Simulation summary

When CaCu2GaGe in I4mm is calculated with optB86b-vdW, the volume is 17.6 Å³ per atom.
When TiCo2Al2 in I4/mmm (at 4 GPa) is calculated with DFT (PBEsol), the volume is 12.7 Å³ per atom.
When ZrTi2GeO8 in Cmmm is calculated with HSE06 hybrid DFT, the volume is 10.7 Å³ per atom.
When Sr2AsBr in R-3m is calculated with mBEEF, the volume is 34.0 Å³ per atom.
We ran vdW-DF3-opt2 on GaInNAs in Pmn21 and found that its volume is 19.0 Å³ per atom.
We ran DFT-LDA on Ti2Ag in I4/mmm and found that its volume is 16.0 Å³ per atom.
We ran OFR2 on rutile SnO2 and found that its volume is 12.2 Å³ per atom. When it is measured, the volume is 11.92 Å³/atom (diffraction).
When TiCu2 in Cmcm is calculated with r2SCAN+rVV10, the volume is 12.9 Å³ per atom.